DFT results

[DFT (LDA)] In2Ga2P2SbAs in P2, No. 3: V/N = 24.7 A^3/atom
[DFT (LDA)] InGa3P4 in Pm: V/N = 21.1 A^3/atom
[HISS] YMnRuSi2 in I-4m2: V/N = 16.5 A^3/atom
[HSE12s] layered LiMoO2 in R-3m, at 4 GPa: V/N = 8.5 A^3/atom
[PET-MAD-S 1.6 (machine-learned potential)] NaTl-type lithium aluminide, +0.75% equibiaxial strain in (110): V/N = 16.1 A^3/atom
[DFT-HSE06] RbLi2SbBr6 in R-3, No. 148, -1.6% equibiaxial strain in (0001): V/N = 34.2 A^3/atom
[DFT-PBEsol] KNa2TlBr4 in P2/m: V/N = 30.5 A^3/atom
[DFT-r2SCAN] Nb2Mo2CN3 in Pm: V/N = 10.5 A^3/atom
[DFT-PBEsol] GaAl3N4 in P-4m2, No. 115, +1% equibiaxial strain in (100): V/N = 10.9 A^3/atom
[r²SCAN-L] Cu7Si in Fm-3m, +1% uniaxial strain along [110]: V/N = 11.8 A^3/atom
[PET-OMat-S (machine-learned potential)] scheelite-type SrMoO4 in I41/a: V/N = 15.1 A^3/atom; vs observed: volume 14.59 Å³/atom (diffraction)
[DFT (LDA)] HfTiAu2 in P4mm: V/N = 17.2 A^3/atom